First-principles data

1. AlTaO4 (P-4m2), at 12 GPa: PET-OMat-S+D3(BJ) (machine-learned potential) V/N 9.4 Å^3/atom [experimental value: AlTaO4 (C2/m) at ambient pressure: volume = 11.73 Å³/atom (diffraction)]
2. PbC7 (P-6m2): GFN1-xTB (tight binding) (remark: doubtful: it relaxed to a cell whose proportions differ from the given one's by over 8%) V/N 12.4 Å^3/atom
3. orthorhombic AuCoNbY (No. 38), 3 GPa: DFT (PBEsol) V/N 17.8 Å^3/atom
4. spinel Ga2MgO4 (No. 227): PET-OMAD-S (machine-learned potential) V/N 10.5 Å^3/atom